Calculated properties

vdW-DF3-opt1 predicts that the La-Pt-Pd-Au compound LaPtPdAu (space group Pmmm, orthorhombic) has a cell volume per atom of 19.2 Å³/atom.

vdW-DF2 gives the tantalum sulfide TaS₂ (space group R3̄m, rhombohedral) a cell volume per atom of 22.1 Å³/atom. Experimentally, TaS2 (Fmm2) has a volume of 35.06 Å³/atom (diffraction).

vdW-DF-C09 predicts that NaAlPoTe (space group Ima2, orthorhombic) has a cell volume per atom of 29.4 Å³/atom.

MACE-MPA-0 (machine-learned potential) predicts that SrNiCuGa (space group R3m) has a cell volume per atom of 21.0 Å³/atom.

rigid-ion Morse (force field) gives the magnesium zinc oxide Mg₅ZnO₆ (space group P3̄m1, trigonal) (pressure: 5 GPa) a cell volume per atom of 9.2 Å³/atom.

DFT-HSE06 predicts that the Cd-Pt-Zn compound Cd₃Pt₄Zn (space group I4/mmm, tetragonal) has a cell volume per atom of 16.4 Å³/atom.

DFT-PBEsol predicts that CdHg2Zn2Se5 (space group R3m) (+1.2% biaxial strain in the (0001) plane) has a cell volume per atom of 26.4 Å³/atom.

DFT-PBEsol predicts that the zinc tin phosphide ZnSnP₂ (space group P4̄m2, tetragonal) has a cell volume per atom of 22.3 Å³/atom.

DFT-HSE06 gives Pb₄GeSn₃ (space group Cmm2, orthorhombic) (+2.4% strain applied along the [001] axis) a cell volume per atom of 36.9 Å³/atom.

r2SCAN-L predicts that the Mo-Ni-Cu compound MoNiCu₂ (space group P4mm, tetragonal) has a cell volume per atom of 12.5 Å³/atom.

DFT-PBEsol gives Si₃C (space group P3m1, trigonal) a cell volume per atom of 14.5 Å³/atom.

SevenNet-0+D3(BJ) (machine-learned potential) predicts that the barium copper oxide BaCu₂O₂ (space group I4₁/amd, tetragonal) has a cell volume per atom of 16.4 Å³/atom. In experiments on BaCu2O2 (I41/amd), the volume is 16.48 Å³/atom (diffraction).

MS1 gives the Ca-Li compound Ca₂Li₃ (space group P3̄m1, trigonal) a cell volume per atom of 31.2 Å³/atom.

DFT-PBEsol gives Cu₃SbTe₂S₂ (space group Cmm2, orthorhombic) a cell volume per atom of 22.9 Å³/atom.

BEEF-vdW predicts that the Zr-Mo-Al compound Zr₂Mo₃Al (space group R3̄m, rhombohedral) has a cell volume per atom of 18.1 Å³/atom.

HISS gives the yttrium gold phosphide YAuP (space group P6̄m2, hexagonal) a cell volume per atom of 19.8 Å³/atom.

DFT-HSE06 gives the cobalt silver telluride CoAgTe₄ (space group P2/m, monoclinic) a cell volume per atom of 25.8 Å³/atom.

DFT-r2SCAN gives the W-Ir-Pt compound W₂IrPt (space group P4/mmm, tetragonal) a cell volume per atom of 15.1 Å³/atom.

DFT-r2SCAN gives Cs2Y2CaMgSe6 (space group Amm2) a cell volume per atom of 33.4 Å³/atom.

DFT-PBEsol predicts that the indium gallium zinc oxide InGaZnO₄ (space group R3m, rhombohedral) (biaxially strained by -0.5% in the (101̄0) plane) has a cell volume per atom of 11.6 Å³/atom.

rev-vdW-DF2 predicts that Ge₃S₃SeTe₂ (space group P31m, trigonal) has a cell volume per atom of 23.6 Å³/atom.

DFT-r2SCAN predicts that TaTi₃C₂Si₂ (space group Pmm2, orthorhombic) has a cell volume per atom of 13.8 Å³/atom.

PET-OMat-S (machine-learned potential) gives the zinc cadmium oxide Zn₅CdO₆ (space group R32, rhombohedral) a cell volume per atom of 12.6 Å³/atom.

DFT-r2SCAN predicts that Mg6SSe2Te3 (space group Pm) (+1.2% biaxial strain in the (100) plane) has a cell volume per atom of 29.4 Å³/atom.